Simulation summary

Formula & Symmetry & System & lab value & Theory & Remark & Atomic volume [Å³ per atom] \\
\hline
tetragonal AgIn$_{2}$SbTe$_{2}$ & I$\bar{4}$m2, No. 119 & - & - & TM & - & 33.6 \\
LiHF2 & R-3m & - & - & SevenNet-l3i5 (machine-learned potential) & - & 8.9 \\
cubic PbZn$_{3}$Se$_{4}$ & P$\bar{4}$3m, No. 215 & - & - & TM & - & 26.1 \\
monoclinic Cu$_{2}$B$_{2}$S$_{3}$Se & C2, No. 5 & -1% biaxial strain in the (001) plane & - & DFT (PBEsol) & - & 14.2 \\
rhombohedral Mn$_{2}$Hg$_{2}$STe$_{3}$ & R3m, No. 160 & - & - & MACE-MPA-0 (machine-learned potential) & - & 32.5 \\
tetragonal CsTaAs$_{2}$ & I$\bar{4}$2d, No. 122 & - & - & HSE06 hybrid DFT & - & 38.6 \\
tetragonal Ni$_{4}$AgAl$_{5}$ & P4/mmm, No. 123 & - & - & OFR2 & - & 12.5 \\
IrGa2 & Fm-3m & - & IrGa2 (Cmcm): volume = 15.32 Å³/atom (diffraction) & SCAN & - & 16.5 \\
tetragonal Ga$_{2}$Se$_{3}$ & I4$_{1}$md, No. 109 & -1.2% biaxial strain in the (001) plane & unstrained Ga2Se3 (Cc): volume = 24.56 Å³/atom (diffraction) & DFT (PBEsol) & - & 27.0 \\
tetragonal ScZrSi$_{2}$As$_{2}$ & P4mm, No. 99 & - & - & HSE06 hybrid DFT & - & 18.1 \\
monoclinic Ti$_{4}$MoWAl$_{6}$ & C2/m, No. 12 & - & - & EAM (force field) & - & 17.4 \\
cubic Rb$_{4}$HCl$_{3}$ & Pm$\bar{3}$m, No. 221 & - & - & r2SCAN meta-GGA & - & 35.0 \\
Na2Ni3 & C2/m & - & - & r2SCAN meta-GGA & doubtful & 17.1 \\
orthorhombic VNb & Cmmm, No. 65 & - & - & WC & - & 15.4 \\
PbGe2Si2 & R3m & - & - & SevenNet-l3i5 (machine-learned potential) & - & 26.2 \\
orthorhombic Au$_{2}$SnS$_{2}$Se & Cmc2$_{1}$, No. 36 & - & - & r2SCAN meta-GGA & - & 27.4 \\